Nd3Fe3Sb7 (P63/m): theory against experiment

Lattice constant c
- calculated, PBE: 4.208 Å
- experiment: 4.184 Å (293 K)

Lattice constant a
- calculated, PBE: 13.3 Å
- experiment: 13.18 Å (293 K)